Computed values

Q: What does r2SCAN give for KCdAlP2 (P2/m)?
A: The volume is 23.8 Å³/atom.

Task: estimate the r2SCAN result for the indium tin bromide InSnBr$_{4}$ (C2/m).
Answer: volume 36.0 Å³/atom

Task: estimate the r2SCAN result for Nb15WC16 (Im-3m).
Answer: volume 11.2 Å³/atom

Q: What does r2SCAN give for Si$_{29}$S (I$\bar{4}$)?
A: The volume is 20.1 Å³/atom.

Task: estimate the r2SCAN result for Cu2NdO7Sr2 (I4/mmm, no. 139).
Answer: volume 12.1 Å³/atom

Task: estimate the r2SCAN+rVV10 result for the potassium platinum oxide K$_{2}$PtO$_{2}$ (I4/mmm).
Answer: volume 20.3 Å³/atom

Task: estimate the r2SCAN result for Zr$_{3}$AlGe$_{2}$Si$_{3}$ (Cmcm).
Answer: volume 17.4 Å³/atom

Q: What does r2SCAN give for TiO(SO$_{4}$)·H$_{2}$O (P2$_{1}$2$_{1}$2$_{1}$)?
A: The volume is 10.8 Å³/atom.

Q: What does r2SCAN+rVV10 give for α-LiUO$_{2}$(AsO$_{4}$)?
A: The volume is 13.6 Å³/atom.

When In2S3 (R-3c) is measured, the volume is 21.83 Å³/atom (diffraction).
Q: What does HSE06+D3 give for the indium sulfide In$_{2}$S$_{3}$ (Cc)?
A: The volume is 25.0 Å³/atom.

Q: What does r2SCAN give for the calcium zirconium oxide Ca$_{2}$Zr$_{3}$O$_{8}$ (C2/m)?
A: The volume is 14.3 Å³/atom.

Q: What does r2SCAN+U give for LiMoO2 (Pmmn)?
A: The volume is 10.2 Å³/atom.